First-principles data

With MS-B86bl, we obtain for CaIn3 in Fm-3m, cubic a formation energy of -0.2 eV per atom. With PBEsol, we obtain for C4HfSiTi2 in P3m1, trigonal (remark: without LO-TO splitting) a highest zone-center phonon of 805 cm⁻¹. With HSE06, we obtain for In6PSb5 in C222, orthorhombic (pressure: 0.5 GPa) a calculated band gap of 0.4 eV. Calculations on BaRh2B2 in I4/mmm with PBEsol+DMFT yield a calculated band gap of 0.0 eV. Calculations on Al4Ge2LaNi in R-3m, rhombohedral with vdW-DF-C09 yield a density of states within about 0.2 eV of the Fermi level of 0.233 states/eV per atom. With r2SCAN, we obtain for As5GaIn4 in Imm2, orthorhombic a formation energy of -0.4 eV per atom. Calculations on MgTaSb in P4/nmm with PBEsol yield a lowest optical phonon at the zone centre (negative if imaginary) of 42.63 cm⁻¹. Calculations on SrErAu2Ga2 in P-3m1 with PBEsol yield a magnetic moment of 0.4 μB per atom. With rev-vdW-DF2, we obtain for Pd2TaTi in P4mm, tetragonal a density of states within about 0.2 eV of the Fermi level of 0.478 states/eV per atom and a mean Fermi velocity of 4.084 10⁵ m/s. With r2SCAN, we obtain for LaScZn4 in P6/mmm, hexagonal a lattice constant a of 4.381 Å, a lattice constant c of 7.273 Å, a density of 6.117 g/cm³ and a mean distance to the nearest neighbour of 2.730 Å. With PBEsol, we obtain for Ni2P2Zr in P-3m1, trigonal a formation energy of -1.0 eV per atom. Calculations on AlVPd2 in P4/mmm with PBEsol yield an elastic constant C13 of 168.3 GPa, an elastic constant C33 of 252.0 GPa, an elastic constant C44 of 117.7 GPa, a Drude plasma energy (mean over directions) of 5.177 eV, a Drude plasma energy (in the basal plane) of 5.220 eV and a Drude plasma energy (along c) of 5.089 eV. Calculations on Sc2Br4ICl in Cm with LDA yield an electron effective mass of 1.04 electron masses. With r2SCAN, we obtain for TaTi2W3 in Cmmm, orthorhombic a formation energy of 0.1 eV per atom. With SCAN0, we obtain for In2MgO6Sn in R3, rhombohedral (uniaxial strain ε = +1% along [1-100]) a calculated smallest direct gap of 4.532 eV. With SOGGA, we obtain for TiRh in Cmmm a volume of 14 Å³ per atom. As measured, TiRh (P4/mmm) has a volume of 14.95 Å³/atom (diffraction).